We ran DFT-PBEsol on Rb4SSe [P4/mmm] and found that its total (electronic + ionic) dielectric constant is 6.3. When the lanthanum palladium gallium arsenide La2Pd2GaAs [P-6m2, hexagonal] is calculated with DFT-PBEsol (remark: without LO-TO splitting), the maximum zone-center phonon frequency (no LO-TO splitting) is 212 cm^-1. We ran PET-OMat-S+D3(BJ) (machine-learned potential) on the barium strontium niobium oxide Ba3SrNb2O9 [P-3m1, trigonal] (-1.2% biaxial strain in the (0001) plane) and found that its V/N is 15.8 Å³/atom. In experiments on unstrained Ba3SrNb2O9 (P63/mmc), the volume is 16.33 Å³/atom (diffraction). We ran DFT-r2SCAN on Ca3STe2 [I4/mmm, tetragonal] and found that its V/N is 29.6 Å³/atom. When BaRuAs [P4/nmm] (+1% biaxial strain in the (001) plane) is calculated with DFT-PBEsol (remark: without LO-TO splitting), the maximum zone-center phonon frequency (no LO-TO splitting) is 264 cm^-1. When KAu2PSe4 [I222] (at 1.5 GPa) is calculated with GW (G0W0@r2SCAN), the calculated band gap is 1.83 eV. When the Au-In compound Au2In [I4/mmm, tetragonal] is calculated with MACE-MPA-0 (machine-learned potential), the compression modulus is 92 GPa. When the Li-Ti-Ir-Sn compound LiTiIrSn [F-43m, cubic] (on the lattice of LiHfIrSn) is calculated with DFT-r2SCAN (remark: without LO-TO splitting), the maximum zone-center phonon frequency (no LO-TO splitting) is 365 cm^-1. When the Co-Fe compound Co2Fe [C2/c, monoclinic] is calculated with vdW-DF-cx (remark: doubtful: it includes the strain energy of another functional's geometry), the E_f is 0.06 eV atom⁻¹. When Sc2Te [P-3m1] is calculated with MACE-MPA-0 (machine-learned potential) (remark: without LO-TO splitting), the maximum zone-center phonon frequency (no LO-TO splitting) is 177 cm^-1. We ran DFT-r2SCAN on TaIrGe [P-6m2] (on the lattice of HfIrGe) and found that its (ρλ)_ab is 35.68 10⁻¹⁶ Ω m² and its out-of-plane (c-axis) ρλ product is 34.63 10⁻¹⁶ Ω m². When Li2ZnSiSe4 [I-4, tetragonal] is calculated with DFT-PBEsol, the lowest optical phonon frequency at Γ (imaginary shown as negative) is 61.50 cm^-1. When W2O2IBr3 [P1] is calculated with r2SCAN+rVV10, the density is 7.100 g/cc, the average nearest-neighbor distance is 2.266 Å, the cell parameter a is 3.795 Å, the unit cell dimension b is 6.890 Å, the lattice parameter c is 7.316 Å and the average distance from the W site to its 2 nearest neighbors is 1.899 Å. When the hafnium zirconium oxide HfZr3O8 [I-42m, tetragonal] is calculated with DFT-r2SCAN, the V/N is 11.2 Å³/atom. When Ga4NP2As [Cm, monoclinic] (-1.2% biaxial strain in the (001) plane) is calculated with DFT-PBEsol, the lowest optical phonon frequency at Γ (imaginary shown as negative) is 67.13 cm^-1. We ran DFT (LDA) on chalcopyrite CuTlSe2 and found that its V/N is 24.2 Å³/atom. In experiments on it, the volume is 24.81 Å³/atom (diffraction).